Simulation summary

CoGe2 [I4/mcm] | hybrid DFT (HSE06) | V/N 13 Å3/atom
rhombohedral CsCN (cesium cyanide) [R3m] | DFT-PBEsol | ΔEf -0.2 eV atom⁻¹; vs experiment: CsCN (Pm-3m): formation enthalpy -121 kJ/mol (298.15 K)
hexagonal AuIn3La3Pt2 [P-62m] | DFT-PBEsol | lowest zone-centre optic mode frequency (negative when imaginary) 63.53 cm-1
Ca2Pt2GaSn3 [Cm], at 0.5 GPa | hybrid DFT (HSE06) | V/N 22 Å3/atom
FeIr3 [Pm-3m] | vdW-DF | average DOS within approximately ±0.2 eV of the Fermi level 1.120 states/eV per atom | Fermi velocity averaged over the Fermi surface 3.407 10⁵ m/s | degree of spin polarisation around EF 31.29 % | largest local magnetic moment (spin contribution) 2.988 μB
orthorhombic CS2 (carbon disulphide) [Cmce], -2.4% biaxial strain in the (001) plane | HSE06+D3 | V/N 29 Å3/atom
cubic IrNbV4 [F-43m] | hybrid DFT (HSE06) (remark: doubtful: it includes the strain energy of another functional's geometry) | ΔEf -0.2 eV atom⁻¹
trigonal In3Ni4Y2 [P-3m1], on the lattice of Y2Pd4In3 | DFT-PBEsol | average DOS within approximately ±0.2 eV of the Fermi level 0.721 states/eV per atom
monoclinic AlAs2In2P [Pm], +2% uniaxial strain along [001] | DFT (r2SCAN) | longest center-to-vertex distance in the Al coordination polyhedron 2.557 Å | mean lateral strain ε_lat -0.422 %
rhombohedral CuF6V [R-3] | DFT-PBEsol | B0 27 GPa
tetragonal Al4Au4Ni3PdPt4 [I4mm] | DFT (r2SCAN) | mass per unit volume 14.13 g/cm^3 | mean NN distance 2.559 Å | a 5.739 Å | lattice parameter c 13.97 Å | ⟨dNN⟩ (Al site, 12-fold coordination) 2.645 Å
trigonal AsCaO6Sb [P312] | LMBJ (remark: doubtful) | hole effective mass (harmonic mean over directions) 5.334 m_0
tetragonal FePdPt6 [P4/mmm] | DFT-PBEsol (remark: doubtful) | MAE (positive for easy axis) 0.104 meV/atom
stannite Cu2GeHgS4, -1% uniaxial strain along [100] | MVS | calculated smallest valence-to-conduction band gap at the same k-point 0.902 eV; vs experiment: unstrained Cu2GeHgS4 (high-temperature orthorhombic, Pmn21): band gap 1.6 eV
monoclinic CuPdTi2 [Pm] | EAM (force field) | lowest zone-centre optic mode frequency (negative when imaginary) 81.37 cm-1
WMo5Al2 [P-4m2] | EAM (force field) (remark: without LO-TO splitting) | highest phonon wavenumber at q = 0 (without LO–TO splitting) 328 cm-1
Zr2TiPd2Si3 [Cmc21] | vdW-DF-C09 | average DOS within approximately ±0.4 eV of the Fermi level 0.506 states/eV per atom
orthorhombic ordered Al0.8In0.2P0.4Sb0.6 [Imm2], -0.75% uniaxial strain along [001] | MACE-MPA-0 (machine-learned potential) | strain energy Es 0.232 meV/atom | σ_uniaxial (tensile > 0) -0.367 GPa
tetragonal DyPtSb [I-4m2], at 3 GPa | DFT-PBEsol | V/N 23 Å3/atom
orthorhombic Al2B2Mn2Ni [Cmmm] | SevenNet-l3i5 (machine-learned potential) | ΔEf -0.6 eV atom⁻¹
K2NbVS4 [P-6m2] | TASK | hole effective mass (harmonic mean over directions) 0.806 m_0
TiSeS4 [P2/m], -2.4% biaxial strain in the (100) plane | r2SCAN0 | calculated smallest valence-to-conduction band gap at the same k-point 1.779 eV | median optical transition energy E_med 3.956 eV
rhombohedral As2Ga4In3P5 [R3m], +1.5% biaxial strain in the (0001) plane | DFT-PBEsol | V/N 24 Å3/atom
rhombohedral AlCo2Cu5 [R-3m] | DFT (r2SCAN) | average DOS within approximately ±0.2 eV of the Fermi level 0.455 states/eV per atom | degree of spin polarisation around EF -37.09 % | largest local magnetic moment (spin contribution) 1.931 μB
tetragonal FePd5Sb [P4/mmm], -1.5% uniaxial strain along [110] | DFT-PBEsol | mean lateral strain ε_lat 0.484 %
orthorhombic CoGe3Pd2Zr3 [Amm2] | DFT-PBEsol | V/N 16 Å3/atom
trigonal AlFeH6Na [P312] | hybrid DFT (HSE06) | V/N 9 Å3/atom
orthorhombic AlCa2Pt2 [Immm] | BLYP | ΔEf -1.2 eV atom⁻¹
orthorhombic MoO8Ta2 [Cmmm] | DFT (LDA) | calculated band-gap energy 0.0 eV
tetragonal Ge2Mn2U [I4/mmm] | DFT (r2SCAN) | calculated band-gap energy 0.0 eV; vs experiment: band gap 0 eV (a metal, no gap)
tetragonal Mo4TaW5 [P4/mmm], +3% biaxial strain in the (001) plane | DFT-PBEsol (remark: doubtful: two programs disagree under PBEsol) | absorption index k at 589 nm 3.710 | absorption index k at 193 nm 3.080
TaSe2 [Fmm2] | rev-vdW-DF2 | V/N 23 Å3/atom; vs experiment: TaSe2 (P63/mmc): volume 21.58 Å³/atom (diffraction)